{"formula": "Ta8Nb3", "sg": "C2/m", "xc": "r2SCAN meta-GGA", "average DOS within approximately ±0.4 eV of the Fermi level [states/eV per atom]": 1.293}
{"formula": "Ba4Pd4Li3CuZn4", "sg": "R3m", "xc": "PET-OMat-S (machine-learned potential)", "E_f [eV atom⁻¹]": -0.40}
{"formula": "La2MnAlSe6", "sg": "Fm-3m", "xc": "DFT (PBEsol)", "E_f [eV atom⁻¹]": -1.05}
{"formula": "Ca5Se2I6", "sg": "C2/m", "xc": "r2SCAN+rVV10", "calculated density [g cm⁻³]": 3.845, "mean nearest-neighbor separation [Å]": 2.990, "length of lattice vector a [Å]": 15.64, "unit cell dimension b [Å]": 4.326, "cell length c [Å]": 14.64, "lattice parameter β (conventional cell) [deg]": 102.5}
{"formula": "Sc2PdSb3", "sg": "P-4m2", "case": "under biaxial strain of +0.75% in the (001) plane", "xc": "SCAN", "computed E_gap [eV]": 0.00}
{"formula": "AgAuZnSiS4", "sg": "I-4", "xc": "HSE06 hybrid DFT", "computed E_gap [eV]": 1.95}
{"formula": "Ge4Si5C3", "sg": "P3m1", "xc": "DFT (PBEsol)", "average DOS within approximately ±0.4 eV of the Fermi level [states/eV per atom]": 0.161}
{"formula": "rhombohedral BN", "case": "sheared by +1.5% between the [1-100] and [11-20] axes", "xc": "r2SCAN+rVV10", "remark": "doubtful", "direction-averaged hole mass mh (harmonic mean) [m_0]": 0.926}
{"formula": "LiO2Br", "sg": "P4_2/ncm", "case": "biaxially strained by +2.4% in the (001) plane, cell otherwise fixed", "xc": "DD-RSH-CAM", "computed lowest direct bandgap [eV]": 5.298}
{"formula": "NbW5Mo2", "sg": "P4/mmm", "xc": "HISS", "remark": "doubtful: it includes the strain energy of another functional's geometry", "total energy with respect to the I4/mmm-ordered phase [meV per atom]": 0.461}
{"formula": "BaCa2NP", "sg": "P4/mmm", "case": "P = 4.5 GPa", "xc": "DFT (PBEsol)", "mean atomic volume [Å^3/atom]": 22.4}
{"formula": "Rh7Sn3", "sg": "C2/m", "case": "P = 9 GPa", "xc": "optB86b-vdW", "average DOS within approximately ±0.2 eV of the Fermi level [states/eV per atom]": 0.611}
{"formula": "Cs2SnCl4I2", "sg": "I4/mmm", "xc": "PET-MAD-S 1.6+D3(BJ) (machine-learned potential)", "isotropic shear modulus μ (Hill approximation) [GPa]": 7.73, "aggregate Young's modulus Y (VRH) [GPa]": 19.64, "elastic stiffness coefficient c11 [GPa]": 25.69, "elastic stiffness coefficient c12 [GPa]": 7.93, "elastic stiffness coefficient c13 [GPa]": 11.18, "elastic stiffness coefficient c33 [GPa]": 17.47}
{"formula": "Zr2FeGaC", "sg": "P4/mmm", "xc": "DFT (PBEsol)", "remark": "not the ground state; without LO-TO splitting", "maximum zone-center phonon frequency (no LO-TO splitting) [1/cm]": 768}
{"formula": "alpha-NiMoO4", "sg": "C2/m", "case": "+1.6% biaxial strain in the (001) plane", "xc": "r2SCAN+rVV10", "direction-averaged hole mass mh (harmonic mean) [m_0]": 1.423, "highest spin magnetic moment among all atomic sites [Bohr magnetons]": 1.664, "E_strain [meV per atom]": 4.042, "average in-plane normal stress (+ tensile, − compressive) [GPa]": 3.269, "expt.": "unstrained NiMoO4 (C2/m): ordered moment = 1.45 μB (for Ni, 1.5 K, neutron powder diffraction)"}
{"formula": "Cu3Bi", "sg": "Pmmn", "case": "using the Cu3Sn cell parameters", "xc": "MS-PBEl", "average DOS within approximately ±0.2 eV of the Fermi level [states/eV per atom]": 0.282}
{"formula": "Pb2SnZrO6", "sg": "P4/mmm", "xc": "r2SCAN meta-GGA", "E_f [eV atom⁻¹]": -2.16}
{"formula": "BaCaAl4Se4Te4", "sg": "C222", "case": "-0.75% uniaxial strain along [010]", "xc": "DFT (PBEsol)", "electron effective mass [m_0]": 0.39}
{"formula": "Sc2CoSn", "sg": "P4/mmm", "xc": "HISS", "remark": "doubtful", "highest spin magnetic moment among all atomic sites [Bohr magnetons]": 1.750}
{"formula": "Cs2ZrBr5Cl", "sg": "I4mm", "xc": "PET-OMAD-S (machine-learned potential)", "bulk modulus B [GPa]": 11}
{"formula": "ordered In0.8Ga0.2N", "sg": "I-4", "case": "under biaxial strain of +1.2% in the (001) plane", "xc": "r2SCAN+D4", "remark": "doubtful: the gap is so narrow that the bands may be crossed or inverted", "computed E_gap [eV]": 0.13, "expt.": "In0.8Ga0.2N (alloy, P63mc): band gap = 0.98 eV (film, 10 K, photoluminescence)"}
{"formula": "MgAg2SiSe4", "sg": "I-42m", "xc": "r2SCAN meta-GGA", "mean atomic volume [Å^3/atom]": 25.1}
{"formula": "Pb3Cd2S5", "sg": "R-3m", "xc": "DFT (PBEsol)", "E_f [eV atom⁻¹]": -0.53}
{"formula": "Yb2Eu2Bi2O", "sg": "I4/mmm", "xc": "rMS-RPBEl", "remark": "doubtful: the average over energy may be far from the value at the Fermi level itself, and can even change the other way", "average DOS within approximately ±0.2 eV of the Fermi level [states/eV per atom]": 0.860}